First-principles data

When Ga4SbAs2P (P-42m) is calculated with GFN1-xTB (tight binding), the mean atomic volume is 25 Å³/atom.

When KBiPb (Imma) is calculated with DFT (r2SCAN) (remark: doubtful: the k-mesh, or the interpolation on it, may be too coarse), the mean density of states in a window of roughly ±0.4 eV centred on EF is 0.361 states/eV per atom.

When GaAlPSb (R3m) is calculated with DFT (PBE), the compression modulus is 61 GPa.

We ran PBE+D3(BJ) on rhombohedral SbI3 (R-3) and found that its a is 7.390 Å, its c is 20.48 Å, its calculated density is 5.169 g/cm³, its mean distance to the closest neighbouring atom is 3.018 Å and its mean bond length at the Sb site for 6-fold coordination is 3.034 Å. In experiments on it, a = 7.48, c = 20.9 Å (diffraction) and the density is 4.917 g/cm³ (hexagonal, 290 K).

When In on the Sn site (3-fold site) in Sn2Si3C2Ge3 (Cm) (1 out of 6) is calculated with DFT (r2SCAN), the mean density of states in a window of roughly ±0.4 eV centred on EF is 0.117 states/eV per atom.

When Ga4As3N (P-43m) is calculated with DFT (PBEsol) (remark: doubtful), the mean density of states in a window of roughly ±0.4 eV centred on EF is 0.107 states/eV per atom.

When ordered Zr0.6Ti0.4N (100) (C2/m) (10.6 Å thick) is calculated with DFT (PBEsol), the vacuum work function is 3.0 eV.

When MnP (001) (Pnma) (11.6 Å thick) is calculated with DFT (r2SCAN) (remark: doubtful), the mean density of states in a window of roughly ±0.2 eV centred on EF is 1.137 states/eV per atom.

We ran DFT (r2SCAN) on Al2SiO5 (Pnnm) and found that its a is 7.783 Å, its unit cell dimension b is 7.892 Å and its c is 5.558 Å. Experiment gives it a = 7.799, b = 7.905, c = 5.559 Å (295 K, diffraction, on the paper's own axes).

We ran DFT (LDA) on LaNi2Ge2 (100) (I4/mmm) (6.2 Å thick) and found that its vacuum work function is 4.1 eV.

We ran DFT (PBEsol) on Zr5CuSn3 (P63/mcm) and found that its mean density of states in a window of roughly ±0.4 eV centred on EF is 0.785 states/eV per atom.

We ran PBE0@PBE on the (001) surface of cotunnite-type ZrO2 (Pnma) (6.5 Å film) and found that its calculated band-gap energy is 6.3 eV. Measurements on bulk ZrO2 (phase not stated) find a band gap of 6.0 eV (298 K).